{"formula": "Mo₂PtAu", "sg": "Cmmm", "xc": "DFT-HSE06", "electronic DOS in a window of about ±0.2 eV centered on the Fermi energy [states/eV per atom]": 0.698, "avg. Fermi velocity vF [10⁵ m/s]": 4.229}
{"formula": "Be₃ZnAt₈", "sg": "C2", "xc": "optB86b-vdW", "remark": "doubtful", "CBM effective mass [m₀]": 0.27}
{"formula": "TaAs", "sg": "I41md", "case": "+1% uniaxial strain along [001]", "xc": "SOGGA11", "lowest zone-center optical phonon frequency (negative if imaginary) [cm^-1]": 114.9}
{"formula": "V₆InSb", "sg": "Pm3̄", "xc": "SOGGA11", "calculated bandgap energy [eV]": 0.00}
{"formula": "wurtzite aluminum antimonide", "case": "-1.5% biaxial strain in the (0001) plane", "xc": "DFT-PBEsol", "lowest zone-center optical phonon frequency (negative if imaginary) [cm^-1]": 43.09, "lattice thermal conductivity at room temperature, averaged over x, y and z [W/m·K]": 30.52, "phonon thermal conductivity κph in the plane normal to c at room temperature [W/m·K]": 29.85, "c-axis lattice thermal conductivity at room temperature [W/m·K]": 31.84, "directionally averaged lattice thermal conductivity at room temperature without isotope scattering [W/m·K]": 31.08, "experiment": "unstrained AlSb (F-43m): thermal conductivity 0.6 W/(cm K) (298 K, lattice part), thermal conductivity 0.56 W/(cm K); unstrained AlSb (zincblende, F-43m): thermal conductivity 0.56 W/(cm K) (polycrystal, 300 K, large grain)"}
{"formula": "In₃TeSeS", "sg": "P3m1", "xc": "rev-vdW-DF2", "V/N [Å^3/atom]": 26.3}
{"formula": "spinel cadmium indate", "sg": "Fd3̄m", "case": "+1.2% biaxial strain in the (111) plane", "xc": "SOGGA11", "strain energy per atom [meV per atom]": 2.200, "mean in-plane stress (negative in compression) [GPa]": 2.412}
{"formula": "Ir₅Rh₃", "sg": "P4/mmm", "xc": "HISS", "electronic DOS in a window of about ±0.2 eV centered on the Fermi energy [states/eV per atom]": 0.677}
{"formula": "Ag₂In₂S₃Se", "sg": "C2", "xc": "r2SCAN+SOC", "E_f [eV per atom]": -0.58}
{"formula": "AuPS₂", "sg": "Cm", "xc": "DFT (LDA)", "E_f [eV per atom]": -0.20}
{"formula": "YSc₂In₃S₆", "sg": "C2/m", "xc": "SevenNet-0 (machine-learned potential)", "E_f [eV per atom]": -1.36}
{"formula": "Ti₃Mo", "sg": "Cmcm", "xc": "PET-OMAD-S (machine-learned potential)", "E_f [eV per atom]": -0.03}
{"formula": "TiAgAl₂", "sg": "P6̄m2", "xc": "DFT-r2SCAN", "electronic DOS in a window of about ±0.2 eV centered on the Fermi energy [states/eV per atom]": 0.434, "avg. Fermi velocity vF [10⁵ m/s]": 4.080, "G_VRH [GPa]": 66.85, "E_VRH [GPa]": 168.0, "stiffness matrix element C11 [GPa]": 191.5, "stiffness matrix element C12 [GPa]": 74.63}
{"formula": "Co₄Ni₂Al₃In₃", "sg": "I4/mmm", "xc": "BEEF-vdW", "V/N [Å^3/atom]": 13.9}
{"formula": "Cs2AuAs", "sg": "Cmcm", "xc": "DFT (LDA)", "remark": "doubtful: it relaxed to a cell whose proportions differ from the given one's by over 8%", "V/N [Å^3/atom]": 31.9}
{"formula": "TiMoS₃Se", "sg": "P3m1", "xc": "DFT (LDA)", "electronic DOS in a window of about ±0.2 eV centered on the Fermi energy [states/eV per atom]": 0.373}
{"formula": "LaAuGa₆", "sg": "P4/mmm", "case": "+1% biaxial strain in the (100) plane", "xc": "r2SCAN+rVV10", "electronic DOS in a window of about ±0.2 eV centered on the Fermi energy [states/eV per atom]": 0.250}
{"formula": "AgO", "sg": "P42/mmc", "xc": "DFT-PBEsol", "V/N [Å^3/atom]": 14.3, "experiment": "AgO (C2/c): volume 13.31 Å³/atom (diffraction)"}
{"formula": "ZrNbSe₄", "sg": "P2/m", "xc": "HSE06+D3(BJ)", "electronic DOS in a window of about ±0.2 eV centered on the Fermi energy [states/eV per atom]": 0.328}
{"formula": "SmLa2O4Br", "sg": "P4/mmm", "xc": "PBEsol+SOC", "calculated bandgap energy [eV]": 0.00}
{"formula": "ZrTiAu", "sg": "I4mm", "xc": "DFT (LDA)", "E_f [eV per atom]": -0.41}
{"formula": "LaPdCuZn", "sg": "R3m", "xc": "DFT-r2SCAN", "length of lattice vector a [Å]": 4.359, "length of lattice vector c [Å]": 14.62, "mass density [g/cc]": 7.752, "mean nearest-neighbour (NN) spacing [Å]": 2.667, "distance from copper to the closest atom in its first coordination shell [Å]": 2.564, "distance from Cu to its farthest first-shell neighbor [Å]": 3.164}
{"formula": "LaGdLu₂Co₄Si₄", "sg": "Imm2", "xc": "LDA+U", "total magnetic moment per atom [Bohr magnetons per atom]": 0.61}
{"formula": "MoAs2", "sg": "C2/m", "case": "-0.8% biaxial strain in the (001) plane", "xc": "DFT (LDA)", "electronic DOS in a window of about ±0.2 eV centered on the Fermi energy [states/eV per atom]": 0.348}
{"formula": "CaAu2Se2", "sg": "P-3m1", "xc": "DFT-HSE06", "V/N [Å^3/atom]": 24.5}
{"formula": "MgPbBr4", "sg": "P2/m", "xc": "rVV10", "V/N [Å^3/atom]": 31.2}
{"formula": "zirconium dialuminide (ZrAl₂)", "sg": "P6/mmm", "case": "-1.5% uniaxial strain along [1-100]", "xc": "DFT-HSE06", "remark": "without LO-TO splitting", "highest-frequency Γ mode without LO–TO splitting [cm^-1]": 427}
{"formula": "yttrium niobate (YNbO₄)", "sg": "Cmmm", "xc": "SCAN+rVV10", "calculated bandgap energy [eV]": 2.71, "experiment": "YNbO4 (C2/c): optical gap 4.4 eV (luminescence excitation spectrum)"}
{"formula": "YInGe₂O₇", "sg": "C2", "case": "+2% biaxial strain in the (001) plane", "xc": "PET-OMAD-S (machine-learned potential)", "V/N [Å^3/atom]": 13.6}
{"formula": "TiW₄", "sg": "I4/m", "xc": "DFT-PBEsol", "K0 [GPa]": 273}
{"formula": "In2Ga2PSb3", "sg": "Cm", "case": "at 4.5 GPa", "xc": "DFT-r2SCAN", "V/N [Å^3/atom]": 27.5}
{"formula": "Ti₄Si₂CN", "sg": "P3̄m1", "xc": "DFT-HSE06", "stiffness matrix element C33 [GPa]": 389.6, "stiffness matrix element C44 [GPa]": 163.6, "ν_VRH": 0.216, "isotropic aggregate VP [km/s]": 9.017, "polycrystalline transverse sound velocity [km/s]": 5.426, "Debye temperature ΘD from the average sound velocity [K]": 772.8}